Calculated properties

r2SCAN+rVV10 gives dolomite-type BaTi(BO3)2 in R-3 a ρ$_{calc}$ of 4.24 g/cm^3, a ΔE vs. competing phases of 7 meV per atom and an E$_{coh}$ of 6.78 eV/atom.

r2SCAN+rVV10 gives orthorhombic CsKS$_3$ in Cmc2$_1$ a cell volume per atom of 29.7 A^3/atom.

r2SCAN predicts that rhombohedral cesium hexafluoroniobate (CsNbF$_6$) in R$\bar{3}$ has a calculated band gap of 6.19 eV.

r2SCAN predicts that full-Heusler Co$_2$MnSi has a maximum magnetic moment on an individual atom of 3.08 Bohr magnetons, a saturation magnetic polarisation J$_s$ of 1.34 T, an absolute spin polarisation at the Fermi level of 100 % and a ferromagnetic stabilization energy relative to the lowest competing magnetic order of 182 meV per magnetic atom. When it is measured, the ordered moment is 3.6 μB (L21, for Mn) and the saturation magnetisation is 1.27 T (full Heusler).

r2SCAN+rVV10 predicts that orthorhombic thorium ditelluride (ThTe$_2$) in Pnma has an enthalpy of formation of -1.43 eV/atom.

VASP (PBEsol) predicts that Al-doped 4H-SiC (N_Al = 10^16.5 cm⁻³, T$_{growth}$ = 1200 °C, anion share = 0.9) (remark: in holes, at the solubility limit) has a log10 of the doping limit per cubic centimeter of 18.68.

PBE+U gives Ag(100)|MgO|NiO at −0.6% strain a work function of 3.70 eV, an E$_{order}$ of 63.7 meV, a stress–thickness product σ$_f$·t$_f$ of -0.813 N/m and a separation work of 0.332 J m⁻².

PBE-D3(BJ) predicts that ATO-framework SiO$_2$ at T = 207 K and P = 6 bar has an energy ΔE above the quartz-type phase of 8.5 kJ/mol per T.

RPBE predicts that Rh(111) at 95 °C and 100 Pa has a minimum site-exchange energy with the second layer of 0.00 eV, an O + H reaction barrier of 1.20 eV and an OH + H reaction barrier of 0.82 eV.

r2SCAN predicts that Si: silicon with 1 B added and 4 Si removed, in charge state −2, structure 456369 has a total energy change from the initial state of -1.82 eV.

G₀W₀@r2SCAN gives trigonal cadmium(II) bromide (CdBr$_2$) in P$\bar{3}$m1 a calculated G0W0 band gap of 4.87 eV. Measurements on CdBr2 (R-3m) find an optical gap of 4.96 eV (lowest exciton absorption band).

r2SCAN gives the (101) surface of Mg2Pt in Pnma a surface formation energy of 1.04 J m⁻².